Simulation summary

Task: estimate the MS-B86bl result for a 2D slab of SnTaVS₆ (Cm) (1-layer).
Answer: spin polarization around the Fermi energy 85.51 % and largest local magnetic moment (spin contribution) 1.652 Bohr magnetons

Q: What does r²SCAN give for the (010) surface of Y2GeAs (Cmcm) (11.1 Å film)?
A: The work function is 3.9 eV.

As measured, Rb2Se5 (P212121) has a volume of 32.22 Å³/atom (diffraction).
Task: estimate the r²SCAN result for Rb₂Se₅ (C2/m).
Answer: mean atomic volume 32 Å³/atom

Q: What does r²SCAN give for the (0 1 0) surface plane of Al₂PN (Cm) (slab thickness = 5.2 Å)?
A: The CBM depth below vacuum is 3.6 eV.